DFT results

PBE0 gives ordered In0.5Al0.5F2 (Ima2, orthorhombic) an E_form of -3.07 eV atom⁻¹.

r²SCAN predicts that calcium pyroniobate (Pna21, orthorhombic) has an E_form of -3.16 eV atom⁻¹. As measured, Ca2Nb2O7 (P21) has a formation enthalpy of -3346 kJ/mol (298.15 K).

r²SCAN gives Sr7LaTa6V2O24 (R3, rhombohedral) an E_form of -3.19 eV atom⁻¹.

r²SCANh gives MgZn3Si3As6Se (R3, rhombohedral) an E_form of -0.43 eV atom⁻¹.

HSE06 predicts that Pb2NiTeO6 (C2/m, monoclinic) has an E_form of -1.11 eV atom⁻¹.

r²SCAN+rVV10 predicts that Zn2Sn2Sb3P (C2) has an E_form of -0.11 eV atom⁻¹.

r²SCAN predicts that half-Heusler LiInSi has an E_form of -0.21 eV atom⁻¹.

r²SCAN predicts that V2CrMnSi (Cm, monoclinic) has an E_form of -0.31 eV atom⁻¹.

r²SCAN gives La5Ru4As4O6 (I4/mmm, tetragonal) an E_form of -2.30 eV atom⁻¹.

r²SCAN gives MgTaN2 (P63/mmc) an E_form of -1.30 eV atom⁻¹.

r²SCAN+rVV10 gives Na2PdP2 (Cmcm) an E_form of -0.52 eV atom⁻¹.

r²SCAN predicts that yttrium oxide fluoride (Pbca, orthorhombic) has an E_form of -4.20 eV atom⁻¹. In the lab, YOF (R-3m) shows a formation enthalpy of -1235 kJ/mol (powder, 298 K, oxide melt drop solution calorimetry).

r²SCAN gives Sc3GeB (P4/mbm) an E_form of -0.60 eV atom⁻¹.

r²SCAN+rVV10 gives silicon monophosphide (P63/mmc, hexagonal) an E_form of -0.17 eV atom⁻¹. When SiP (Cmc21) is measured, the formation enthalpy is -62 kJ/mol, or -0.321 eV/atom (298 K, relative to white phosphorus).

HSEsol gives LaAl3SiC4 (Cm, monoclinic) an E_form of -0.29 eV atom⁻¹.

r²SCAN+rVV10 predicts that NaInTe2 (Ibam, orthorhombic) has an E_form of -0.73 eV atom⁻¹.

r²SCAN predicts that Co3Ni2Pt (Cmmm, orthorhombic) has an E_form of -0.06 eV atom⁻¹.

r²SCAN+D4 gives hexagonal HgO (P3121) an E_form of -0.43 eV atom⁻¹. In the lab, it shows a formation enthalpy of -89.54 kJ/mol, or -0.464 eV/atom (red hexagonal).

r²SCAN gives CsCo2P2 (I4/mmm, tetragonal) an E_form of -0.57 eV atom⁻¹.

r²SCAN+rVV10 predicts that disodium pentasulfide (Pnma, orthorhombic) has an E_form of -0.62 eV atom⁻¹. As measured, it has a formation enthalpy of -410 kJ/mol (powder, 298.15 K, experimental value quoted from the National Bureau of Standards tables).

r²SCAN+rVV10 gives LuSc2Se6 (P-3m1, trigonal) an E_form of -1.48 eV atom⁻¹.

HSE06+D3 gives WBSe3 (P-3m1) an E_form of -0.47 eV atom⁻¹.

r²SCAN gives bismuth mononitride (P63mc, hexagonal) an E_form of 0.83 eV atom⁻¹.

r²SCAN predicts that boron monoxide (P21/c, monoclinic) has an E_form of -1.86 eV atom⁻¹.

PBEsol predicts that PdAuTlPb (P3m1, trigonal) has an E_form of -0.11 eV atom⁻¹.

HSE06 gives Zn2GaO2N (Cmc21) an E_form of -1.20 eV atom⁻¹.

r²SCAN predicts that AlNb3O6 (P6322, hexagonal) has an E_form of -2.71 eV atom⁻¹.

r²SCAN+rVV10 gives disilver trioxide (Fdd2, orthorhombic) an E_form of -0.09 eV atom⁻¹. In the lab, Ag2O3 (Fdd2) shows a formation enthalpy of 33.89 kJ/mol.

r²SCAN predicts that Mo2Re (P-3m1, trigonal) has an E_form of 0.03 eV atom⁻¹.

r²SCAN predicts that NbCoGe (F-43m) has an E_form of -0.51 eV atom⁻¹.

HSE06 predicts that ordered PbZr0.5Ti0.5O3 (I4mm, tetragonal) has an E_form of -2.44 eV atom⁻¹.

r²SCAN predicts that ordered Li2MgGa0.5Al0.5 (Cmm2, orthorhombic) has an E_form of -0.19 eV atom⁻¹.